With LDA, we obtain for VMnFeIn in F-43m, No. 216 (in the unit cell of VMnFeAl) a total magnetic moment per atom of 0.1 μB/atom.
Calculations on TaMnNi5Rh in Pmmm, No. 47 (ε_[010] = -1.6%, uniaxial) with PBEsol yield a total magnetic moment per atom of 0.5 μB/atom.
With PBEsol, we obtain for Fe4CoGa5 in P4/mmm, No. 123 (ε_biax = -2% in the (001) plane) a total magnetic moment per atom of 0.2 μB/atom.
With LDA, we obtain for TiCrAl6 in P4/mmm, No. 123 a total magnetic moment per atom of 0.1 μB/atom.
With vdW-DF2, we obtain for HfFe4Zn2Ge in P4/mmm, No. 123 (remark: doubtful: it relaxed to a cell whose proportions differ from the given one's by over 8%) a total magnetic moment per atom of 0.4 μB/atom.
Calculations on ordered Ba0.5Ca0.5Mn2Sb2 in Pm, No. 6 with HSE06 yield a total magnetic moment per atom of 1.6 μB/atom.
Calculations on Fr2CuCl5 in P4/mmm, No. 123 with MS2 yield a total magnetic moment per atom of 0.2 μB/atom.
With AM05, we obtain for BaVO2H in P4/mmm, No. 123 a total magnetic moment per atom of 0.0 μB/atom.
Calculations on Fe5Pt3 in I4/mmm, No. 139 with HSE06 yield a total magnetic moment per atom of 2.2 μB/atom.
With MS2, we obtain for VBSbO in P4/nmm, No. 129 (in the unit cell of VBAsO) a total magnetic moment per atom of 0.6 μB/atom.
Calculations on Ta2WVO8 in P3m1, No. 156 with r²SCAN+rVV10 (remark: doubtful: the cells may be in different spin or electronic states, so their differences needn't come from the stated change) yield a total magnetic moment per atom of 0.2 μB/atom.
Calculations on Co3Pt4Cu in P4/mmm, No. 123 with optB88-vdW yield a total magnetic moment per atom of 0.9 μB/atom.
With PBEsol+SOC, we obtain for RuFe2ZnC in P4/mmm, No. 123 (uniaxial ε_[001] = +3.6%, ε_⊥ = 0) a total magnetic moment per atom of 0.8 μB/atom.
Calculations on CrCoPt2 in P4/mmm (+4.5% biaxial strain in the (001) plane, other dimensions held) with HSE12s (remark: doubtful: it relaxed to a cell whose proportions differ from the given one's by over 8%) yield a total magnetic moment per atom of 1.7 μB/atom.
With LDA, we obtain for WRhCoCu in F-43m, No. 216 (in the unit cell of NbRhCoCu) a total magnetic moment per atom of 0.0 μB/atom.
Calculations on UCuAs2 in P4/nmm, No. 129 with SCAN+rVV10 yield a total magnetic moment per atom of 0.6 μB/atom. Experiment gives it a saturation moment per atom of 0.3175 μB (single crystal, magnetisation).
Calculations on Fe5Co6In in Immm, No. 71 (ε_biax = +0.8% in the (001) plane) with PBEsol yield a total magnetic moment per atom of 2.0 μB/atom.
Calculations on Fe5Sn2Si in Cmmm, No. 65 (uniaxial ε_[010] = +3%, ε_⊥ = 0) with PBEsol (remark: not the ground state) yield a total magnetic moment per atom of 0.2 μB/atom.
Calculations on MnTiF6 in Fm-3m (-0.5% biaxial strain in the (111) plane) with optB88-vdW yield a total magnetic moment per atom of 0.6 μB/atom.
Calculations on MnC2N2S2 in C2/m, No. 12 (up-up-down magnetic order) with PBEsol+SOC yield a total magnetic moment per atom of 0.2 μB/atom.
With rev-vdW-DF2, we obtain for MnSn2O2Cl2 in C2/m, No. 12 (up-up-down magnetic order) a total magnetic moment per atom of 0.2 μB/atom.
With HSE06, we obtain for CrPt2Ga in P4/mmm, No. 123 a total magnetic moment per atom of 0.0 μB/atom.
With LDA, we obtain for PuRu in Pm-3m, No. 221 (ε_[110] = +1.6%, uniaxial) (remark: doubtful) a total magnetic moment per atom of 2.1 μB/atom.
Calculations on PuSe2 in P4/nmm, No. 129 (ε_biax = +0.5% in the (001) plane) with optB86b-vdW yield a total magnetic moment per atom of 1.6 μB/atom.